Simulation summary

PBEsol run on Al₃CuTi in P3m1, #156 (remark: without LO-TO splitting) finished: ω_max(Γ) = 367 1/cm
PBEsol run on MgSiO₃ in C2/m, #12 (remark: without LO-TO splitting) finished: ω_max(Γ) = 1026 1/cm [measured: MgSiO3 (R-3): highest zone-centre phonon = 802 cm⁻¹ (powder, 293 K, Raman spectroscopy)]
PET-MAD-S 1.6 (machine-learned potential) run on BiSbSeTe₂ in Cm, #8 (remark: without LO-TO splitting) finished: ω_max(Γ) = 175 1/cm
SevenNet-l3i5+D3(BJ) (machine-learned potential) run on SnSb₂Se₂Te₂ in R3m, #160 (remark: without LO-TO splitting) finished: ω_max(Γ) = 184 1/cm
EAM (force field) run on Pd₂Pt₃ in C2/m, #12 (remark: without LO-TO splitting) finished: ω_max(Γ) = 193 1/cm
EAM (force field) run on Ni2Cu5 in R-3m (remark: without LO-TO splitting) finished: ω_max(Γ) = 272 1/cm
PBEsol run on InCuSe₂ in P3m1, #156 (remark: without LO-TO splitting) finished: ω_max(Γ) = 224 1/cm [measured: InCuSe2 (I-42d): highest zone-centre phonon = 212 cm⁻¹ (unpolarised far-infrared reflectivity)]
MACE-MPA-0 (machine-learned potential) run on CuAgCo in P2₁/m, #11 (remark: without LO-TO splitting) finished: ω_max(Γ) = 231 1/cm
MACE-MPA-0 (machine-learned potential) run on CuAgCo₂ in P4mm, #99 (remark: without LO-TO splitting) finished: ω_max(Γ) = 225 1/cm
MACE-MPA-0 (machine-learned potential) run on NiPtRu₂ in P4mm, #99 (remark: without LO-TO splitting) finished: ω_max(Γ) = 204 1/cm
PET-OMat-S (machine-learned potential) run on Al₂Ga₂InAs₅ in R3m, #160 (remark: without LO-TO splitting) finished: ω_max(Γ) = 356 1/cm
PBEsol+D3 run on Li₄NF in I4₁/a, #88 (remark: without LO-TO splitting) finished: ω_max(Γ) = 665 1/cm
PBE+D3(BJ) run on MoWO₄ in Cm, #8 (remark: without LO-TO splitting) finished: ω_max(Γ) = 711 1/cm
PBEsol run on SnSi2Ge3 in P3m1 (remark: without LO-TO splitting) finished: ω_max(Γ) = 389 1/cm
PBE run on AlWN₂ in P3m1, #156 (remark: without LO-TO splitting) finished: ω_max(Γ) = 750 1/cm
SevenNet-l3i5 (machine-learned potential) run on MnCuZn2 in P4/mmm (remark: without LO-TO splitting) finished: ω_max(Γ) = 240 1/cm
PBE run on NbW2Mo3 in Cmm2 (remark: without LO-TO splitting) finished: ω_max(Γ) = 248 1/cm
Stillinger-Weber (force field) run on Hg₅SeTe₄ in Cm, #8 (remark: without LO-TO splitting) finished: ω_max(Γ) = 202 1/cm
MACE-MPA-0 (machine-learned potential) run on PbSnSTe in R3m (remark: without LO-TO splitting) finished: ω_max(Γ) = 158 1/cm
MACE-MPA-0+D3(BJ) (machine-learned potential) run on HfSiC₂ in P3m1, #156 (remark: without LO-TO splitting) finished: ω_max(Γ) = 740 1/cm
SevenNet-l3i5 (machine-learned potential) run on NiCuAl3 in P-3m1 (remark: without LO-TO splitting) finished: ω_max(Γ) = 381 1/cm
PET-OMat-S (machine-learned potential) run on PtNiAl2 in Pmn21 (remark: without LO-TO splitting) finished: ω_max(Γ) = 342 1/cm
PBEsol run on PtZrSi₂ in Pmn2₁, #31 (remark: without LO-TO splitting) finished: ω_max(Γ) = 358 1/cm
PET-MAD-S 1.6 (machine-learned potential) run on Ru₂NbTa in P4/mmm, #123 (remark: without LO-TO splitting) finished: ω_max(Γ) = 193 1/cm